{"formula": "HfFePdSi2", "sg": "I-4m2", "xc": "WC", "DOS near E_F (about ±0.2 eV) [states/eV per atom]": 0.526}
{"formula": "V6GaAl5", "sg": "C2/m", "xc": "PET-OMAD-S (machine-learned potential)", "remark": "doubtful: it relaxed to a cell whose proportions differ from the given one's by over 8%; without LO-TO splitting", "highest-frequency Γ mode without LO–TO splitting [cm⁻¹]": 409}
{"formula": "hexagonal MoTe2", "case": "+2% biaxial strain in the (0001) plane, other dimensions held", "experiment": "unstrained MoTe2 (P63/mmc): highest zone-centre phonon 290 cm⁻¹ (micro-Raman)", "xc": "DFT (LDA)", "remark": "without LO-TO splitting", "highest-frequency Γ mode without LO–TO splitting [cm⁻¹]": 288}
{"formula": "ordered Cd0.5Zn0.5Ga2O4", "sg": "C2/m", "case": "+1% biaxial strain in the (001) plane", "xc": "GFN1-xTB (tight binding)", "strain energy [meV/atom]": 1.196, "direction-averaged in-plane stress σ_ip (positive for tension) [GPa]": 1.650}